First-principles data

Q: What does PET-OMat-S (machine-learned potential) give for TaNbW2C4 (P2/m) (+1% biaxial strain in the (100) plane)?
A: The atomic volume is 11.0 Å3/atom.

Task: estimate the r²SCAN result for HfO₆SnSr₂ (P4/mcc).
Answer: atomic volume 13.5 Å3/atom

Measurements on CdS (F-43m) find a volume of 24.81 Å³/atom (diffraction).
Q: What does LDA give for cadmium sulfide (CdS) (P6₃mc)?
A: The atomic volume is 24.4 Å3/atom.

Task: estimate the PBE result for Th2Zn17-type Fe₁₅Nd₂Si₂.
Answer: atomic volume 13.5 Å3/atom

Task: estimate the RPBE result for Sc3In2N5 (I4/mmm) (+1.5% biaxial strain in the (001) plane).
Answer: atomic volume 12.7 Å3/atom

Task: estimate the rVV10 result for MgO₄Sn₂Zn (P4/nmm).
Answer: atomic volume 15.6 Å3/atom

Task: estimate the rev-vdW-DF2 result for Ga₂Ge₂Se₅ (P-3m1).
Answer: atomic volume 22.2 Å3/atom

Task: estimate the PBEsol result for GePt₃Si₃Ti (Pm) (-1% uniaxial strain along [010]).
Answer: atomic volume 15.3 Å3/atom

When unstrained Ta2O5 (Pmmm) is measured, the volume is 12.73 Å³/atom (diffraction).
Q: What does PBEsol give for tantalum pentoxide (Ta₂O₅) (Cmmm) (-1.2% biaxial strain in the (001) plane)?
A: The atomic volume is 13.5 Å3/atom.

Q: What does PBEsol give for ordered Si₁.₅Ge₀.₅C (P3m1) (at 2 GPa)?
A: The atomic volume is 12.7 Å3/atom.

Q: What does PET-OMat-S (machine-learned potential) give for CuO₂Sn (Imma) (+1% biaxial strain in the (100) plane)?
A: The atomic volume is 18.8 Å3/atom.

Q: What does PET-OMAD-S (machine-learned potential) give for Se₅Te (C2) (+1% biaxial strain in the (010) plane)?
A: The atomic volume is 25.6 Å3/atom.

Q: What does rev-vdW-DF2 give for magnesium metastannate (MgSnO₃) (R3m)?
A: The atomic volume is 14.0 Å3/atom.

Task: estimate the LDA+U result for Cd2ZnTe3 (I-4m2).
Answer: atomic volume 30.9 Å3/atom

Q: What does LDA give for ordered Mg₀.₅Hg₀.₅F₂ (Cmmm)?
A: The atomic volume is 13.2 Å3/atom.

Task: estimate the PBEsol result for ordered In₀.₅Ga₁.₅O₃ (Cm) (at 9 GPa).
Answer: atomic volume 10.4 Å3/atom